DFT-PBE predicts that TiMoN (I41md) (+2.4% uniaxial strain along [100], other dimensions held) has a DOS near EF (about ±0.2 eV) of 0.844 states/eV per atom, an E_strained − E_unstrained of 8.372 meV atom⁻¹ and a uniaxial stress σ (positive in tension) of 8.728 GPa.

PET-OMat-S (machine-learned potential) gives Sc3In2N5 (R-3m) a volume per atom of 12.1 Å3/atom.

rev-vdW-DF2 predicts that trigonal GePbCSn (P3m1) has a DOS near EF (about ±0.2 eV) of 0.285 states/eV per atom.

MACE-MPA-0 (machine-learned potential) predicts that orthorhombic Zn2CdMg2S5 (Imm2) (remark: without LO-TO splitting) has a highest-frequency Γ mode without LO–TO splitting of 370 cm⁻¹.

PET-OMat-S (machine-learned potential) gives tetragonal Zn2Na2CSe (P4mm) (ε_[110] = +1.5%, uniaxial) an E_strained − E_unstrained of 0.928 meV atom⁻¹ and a uniaxial stress σ (positive in tension) of 1.114 GPa.

DFT-PBE predicts that trigonal Cd3HgS3Se (P3m1) has a lowest ω_opt(Γ) (< 0 if imaginary) of 22.68 cm⁻¹.

HSE06@PBE predicts that tetragonal ZnMgO2 (P4/mmm) (ε_[110] = -0.8%, uniaxial) has a theoretical direct band gap of 4.229 eV. Experimentally, ZnMgO2 (alloy, P63mc) has a band gap of 4.5 eV (film).

DFT-PBE predicts that trigonal SnPdAgAu (P3m1) has a DOS near EF (about ±0.2 eV) of 0.429 states/eV per atom and an average electron speed at the Fermi level of 7.747 10⁵ m/s.